Simulation summary

r2SCAN+rVV10 gives CdCuLiS₂Se₂Si (C2, monoclinic) a volume of 21.3 Å³/atom.

r²SCAN gives the Y-Rh-Pt compound Y₂RhPt₅ (P3̄m1, trigonal) a volume of 17.0 Å³/atom.

r2SCAN+U predicts that α-MoO₃ (Pnma, orthorhombic) has a volume of 13.0 Å³/atom. Experiment gives it a volume of 12.68 Å³/atom (diffraction).

r2SCAN+rVV10 predicts that the Na-Th-In-Pb compound Na₂ThIn₂Pb₃ (Imm2, orthorhombic) has a volume of 27.3 Å³/atom.

r²SCAN predicts that Sc2Ga4O9 (P63cm) has a volume of 10.8 Å³/atom.

GGA-PBEsol gives LaOsAl2 (Cmcm) a volume of 20.0 Å³/atom.

r²SCAN gives Al₃Ga₅GeO₁₄ (R3, rhombohedral) a volume of 10.0 Å³/atom.

r2SCAN+U predicts that the iron oxide Fe₁₁O₁₂ (P1̄, triclinic) has a volume of 10.3 Å³/atom.

r²SCAN gives the yttrium nickel oxide Y₄NiO₇ (C2/m, monoclinic) a volume of 12.7 Å³/atom.

r²SCAN gives the scandium manganese boride ScMnB₄ (Pbam, orthorhombic) a volume of 8.8 Å³/atom.

r2SCANh predicts that La7Cu8GaO16 (P-1) has a volume of 17.0 Å³/atom.

r2SCAN+rVV10 gives the rubidium copper oxide Rb₃CuO₂ (P4₁2₁2, tetragonal) a volume of 22.8 Å³/atom. When Rb3CuO2 (P21/c) is measured, the volume is 23.79 Å³/atom (diffraction).

r²SCAN gives the calcium gallium aluminum silicide CaGaAlSi (P3̄m1, trigonal) a volume of 21.7 Å³/atom.

r²SCAN gives the bismuth technetium oxide BiTcO₅ (P2₁2₁2₁, orthorhombic) a volume of 17.7 Å³/atom.

r²SCAN predicts that the Hf-Ni-Pd compound Hf₂Ni₃Pd₃ (P3m1, trigonal) has a volume of 14.3 Å³/atom.

GGA-PBEsol predicts that HgIn14Se14 (R3) has a volume of 31.2 Å³/atom.

r²SCAN gives the Ni-Cu-Zn compound NiCu₄Zn (Pmma, orthorhombic) a volume of 11.5 Å³/atom.

OFR2 predicts that the rhodium titanium vanadium nitride Rh₂Ti₂V₂N₃ (P3̄m1, trigonal) has a volume of 10.7 Å³/atom.

r2SCAN+rVV10 predicts that the cesium magnesium hydride Cs₄Mg₃H₁₀ (I4/mmm, tetragonal) has a volume of 16.6 Å³/atom.

r²SCAN predicts that the V-W-Sn compound V₂W₃Sn (P4/nmm, tetragonal) has a volume of 16.8 Å³/atom.

r²SCAN gives orthorhombic CdP₂ a volume of 23.4 Å³/atom. Experiment gives it a volume of 23.07 Å³/atom (diffraction).

r²SCAN predicts that Ca2OSe (Pmmm) has a volume of 20.5 Å³/atom.

r2SCAN+rVV10 gives NaSb₂Te₂ (Immm, orthorhombic) a volume of 30.6 Å³/atom.

r2SCAN+rVV10 predicts that Cs2C14Te3 (P-1) has a volume of 19.9 Å³/atom.